First-principles data

With PBEsol, we obtain for hexagonal Sc5Ga3 in P63/mcm an average volume per atom of 20 Å³ per atom. With SevenNet-0 (machine-learned potential), we obtain for trigonal ordered MgS0.125Se0.875 in P3m1 a lowest optical phonon frequency at Γ (imaginary shown as negative) of 26.16 cm^-1. Calculations on monoclinic C8H12 in C2/c (at 4 GPa) with rVV10 yield an electron band mass of 1.13 m₀. Calculations on trigonal GaAl5P5As in P3m1 with PET-OMat-S (machine-learned potential) yield a formation enthalpy of -0.6 eV atom⁻¹. As measured, BiNiO3 (P-1) has an ordered moment of 1.76 μB (for Ni, 5 K, neutron powder diffraction). Calculations on orthorhombic BiNiO3 in Imma with LDA+SOC yield a DOS within ~0.2 eV of E_F of 0.528 states/eV per atom and a maximum spin magnetic moment on a single atom of 0.005 μB. With BEEF-vdW, we obtain for rhombohedral CdSiF6 in R-3 a formation enthalpy of -2.9 eV atom⁻¹. With WC, we obtain for ZrNb3FeN5 in Imm2 (remark: doubtful: it includes the strain energy of another functional's geometry) a formation enthalpy of -1.3 eV atom⁻¹. With r²SCAN, we obtain for Zr5Cu3 in P4/mmm an a of 3.210 angstrom, a lattice constant c of 14.59 angstrom, a density ρ of 7.144 g/cm³, an avg. NN distance r_NN of 2.843 angstrom, a shortest Zr nearest-neighbour distance of 2.817 angstrom and a maximum first-shell Zr–neighbour separation r_max of 3.469 angstrom.